First-principles data

Within WC, OsAlO₄ [P2₁/c, no. 14] is found to have a magnetic moment of 0.11 μ_B/atom.
Within PBEsol, HfTi2VSe8 [P2/m] is found to have a magnetic moment of 0.11 μ_B/atom.
Within r2SCAN, the (001) surface of Cr2Hf2C3 [C2/m] (9.7 Å film) (remark: doubtful) is found to have a magnetic moment of 0.26 μ_B/atom.
Within PBEsol, Na₃HoCl₆(001) surface [P2₁/c, no. 14] (5.0-Å-thick slab) is found to have a magnetic moment of 0.40 μ_B/atom.
Fe₇Co₂ [P3̄m1, no. 164] was studied in r2SCAN, where its magnetic moment equals 2.46 μ_B/atom.
Within r2SCAN, the (100) surface of RbCrI3 [C2/m] (6.8 Å film) is found to have a magnetic moment of 0.80 μ_B/atom.
An atomically thin sheet of AgCoCl₃ [Cmc2₁, no. 36] (2-layer-thick film) was studied in EV93 (remark: not the ground state), where its magnetic moment equals 0.60 μ_B/atom.
Within HSE06, cubic perovskite strontium ferrate(IV) is found to have a magnetic moment of 0.80 μ_B/atom. Experiment gives it a saturation moment per atom of 0.7 μB (in a saturating field, 4 K, pulsed-field magnetization along [111]).
Within HSE06, Mg₂RhCoSb₂ [Ibam, no. 72] is found to have a magnetic moment of 0.26 μ_B/atom.
Within r2SCAN, U3ReO12 [Im-3m] is found to have a magnetic moment of 0.06 μ_B/atom.
RbCrCl₃(100) surface [C2/c, no. 15] (12.0-Å-thick slab) was studied in PBEsol (remark: not the ground state), where its magnetic moment equals 0.80 μ_B/atom.
Within HSE06, the (110) surface of Fe3Pt2Ni5 [P4/mmm] (7.3 Å film) (remark: doubtful: the run may have ended in a false, metastable or unconverged electronic or spin state) is found to have a magnetic moment of 1.45 μ_B/atom.
Within v2-sregTM, Rh₃Ni(111) surface [Pm3̄m, no. 221] (10.7-Å-thick slab) is found to have a magnetic moment of 0.66 μ_B/atom.
Co₃Ru₃Ge₂Si [P6̄2m, no. 189] was studied in PBEsol, where its magnetic moment equals 0.59 μ_B/atom.
Within r2SCAN, CrMnCoSi [F4̄3m, no. 216] is found to have a magnetic moment of 2.00 μ_B/atom.
FeRh₂Co(100) surface [I4̄m2, no. 119] (5.5-Å-thick slab) was studied in r2SCAN, where its magnetic moment equals 1.71 μ_B/atom.
Within HSE06, BaFe2P2O8 [R-3] is found to have a magnetic moment of 0.62 μ_B/atom.
Co₂Pt₂Ni₃ [C2/m, no. 12] was studied in PBEsol, where its magnetic moment equals 0.87 μ_B/atom.
Mg₂Sc₂Co(001) surface [I4/mmm, no. 139] (10.0-Å-thick slab) was studied in HSE06, where its magnetic moment equals 0.24 μ_B/atom.
Within r2SCAN, CoGaGe(100) surface [P4/nmm, no. 129] (11.8-Å-thick slab) is found to have a magnetic moment of 0.09 μ_B/atom.
Within PBEsol+SOC, RhCo₃ [P6₃/mmc, no. 194] is found to have a magnetic moment of 1.40 μ_B/atom.
Within r2SCAN, Fe₂Sb₃ [R3̄c, no. 167] is found to have a magnetic moment of 0.54 μ_B/atom.
Within HSE03, MnZn₂N₃(100) surface [Cmc2₁, no. 36] (14.1-Å-thick slab) (remark: not the ground state) is found to have a magnetic moment of 0.33 μ_B/atom.
Co₃Ni₂O₈(100) surface [C2/m, no. 12] (8.9-Å-thick slab) was studied in r2SCAN, where its magnetic moment equals 0.39 μ_B/atom.
Rh₅CoAl₄(110) surface [P4/mmm, no. 123] (6.3-Å-thick slab) was studied in vdW-DF, where its magnetic moment equals 0.30 μ_B/atom.
A thin (110)-oriented layer of Ta₃Nb₄Rh (thickness ≈ 9 Å, V substituted for the outermost Nb) was studied in HSE06, where its magnetic moment equals 0.64 μ_B/atom.
Within HSE06, the (10-10) surface of TaCrN [P31m] (13.1 Å film) is found to have a magnetic moment of 0.81 μ_B/atom.
Fe₆Co [I4/mmm, no. 139] was studied in PBEsol, where its magnetic moment equals 2.21 μ_B/atom.
Within HSE06, Gd₂CuPtAl₈Ge₄ [C2/m, no. 12] is found to have a magnetic moment of 0.89 μ_B/atom.
Within optB88-vdW, nickel metasilicate (NiSiO₃) [C2/c, no. 15] is found to have a magnetic moment of 0.40 μ_B/atom.
Zr₂Sn₂FeCo [P42₁2, no. 90] was studied in PBEsol, where its magnetic moment equals 0.21 μ_B/atom.
Within v2-sregTM, the (001) surface of K2RuBr6 [C2/m] (11.8 Å film) is found to have a magnetic moment of 0.22 μ_B/atom.